DFT results

1. AgNi₂PdSn₂ in Cmmm, +1.6% biaxial strain parallel to (100): PET-OMat-S (machine-learned potential) average volume per atom 19 A^3/atom
2. Ba₂Ge₃Mg₄SiSr₂ in I4mm: HSE06 average volume per atom 28 A^3/atom
3. TiZr₂ in P6/mmm: SevenNet-0 (machine-learned potential) average volume per atom 21 A^3/atom
4. Si₃Sn in Imm2, uniaxial [001] strain of -0.8%: CHGNet 0.3.0 (machine-learned potential) average volume per atom 24 A^3/atom
5. 1T-palladium diselenide in P3̄m1: BEEF-vdW average volume per atom 21 A^3/atom [lab value: PdSe2 (Pbca): volume = 21.20 Å³/atom (diffraction)]
6. cubic perovskite strontium ferrate(IV), uniaxial [001] strain of +3%: HISS average volume per atom 11 A^3/atom
7. RuSn in Pm-3m: r2SCAN average volume per atom 17 A^3/atom
8. MgNa₂SSe₃Sn in Cm: r2SCAN average volume per atom 29 A^3/atom
9. BeHSbSr in P3m1, uniaxial [0001] strain of +3%: PBEsol average volume per atom 19 A^3/atom
10. Hf₂SSe₇Ti₂ in P3m1: optB86b-vdW average volume per atom 23 A^3/atom
11. BiSb₃Sc₄Se₄ in I4mm: HISS average volume per atom 24 A^3/atom
12. KO₄Pd₂Rb₃ in Cm: r2SCAN average volume per atom 17 A^3/atom
13. AlPSSi in P3m1: r2SCAN+rVV10 average volume per atom 21 A^3/atom
14. Na3H2F in P-3m1: mBEEF average volume per atom 13 A^3/atom
15. Ti2MoAl in P4/mmm: PBEsol average volume per atom 16 A^3/atom
16. AlInLi₂Se₄ in I4̄: WC average volume per atom 25 A^3/atom